First-principles data

| Formula | Space group | Case | Functional | Result | experiment |
|---|---|---|---|---|---|
| L12 Pt₃Sn | Pm3̄m | at 2 GPa | r²SCAN | atomic volume 16.2 Å^3/atom | Pt3Sn (Pm-3m) at ambient pressure: volume = 16.00 Å³/atom (diffraction) |
| orthorhombic Sn₄S₃Se | Imm2 | -2% uniaxial strain along [100] | rev-vdW-DF2 | lattice constant a 4.050 Å; unit-cell parameter b 8.377 Å; lattice constant c 11.60 Å; crystallographic density Dx 5.487 g/cm^3; average nearest-neighbor distance ⟨dNN⟩ 2.643 Å; smallest first-neighbour distance of sulfur 2.609 Å | - |
| rhombohedral Li₄MnCo₃O₈ | R3̄m | -2% biaxial strain in the (0001) plane | PBE | magnetic moment 0.12 μ_B/atom | - |
| rocksalt scandium antimonide | - | - | LDA | average DOS within approximately ±0.2 eV of the Fermi level 0.185 states/eV per atom; mean Fermi velocity ⟨vF⟩ 6.771 10⁵ m/s | - |
| rhombohedral TaNbMoP₃ | R3 | - | PBEsol | ΔEf -0.95 eV per atom | - |
| monoclinic NiCr₂P₂O₁₀ | P2₁/c | - | PBE+U | lattice constant a 6.355 Å; unit-cell parameter b 7.506 Å; lattice constant c 7.143 Å; angle between the a and c axes of the conventional cell 90.10 ° | - |
| TaNbC2 | R-3m | +3% biaxial strain in the (0001) plane | r²SCAN+D3(BJ) | calculated energy gap 0.00 eV | - |
| monoclinic ZrSnS₂Se₂ | Pm | - | PBE+D3(BJ) | lattice constant a 5.940 Å; unit-cell parameter b 3.697 Å; lattice constant c 6.569 Å; crystallographic density Dx 4.974 g/cm^3; average nearest-neighbor distance ⟨dNN⟩ 2.585 Å; angle between the a and c axes of the conventional cell 91.31 ° | - |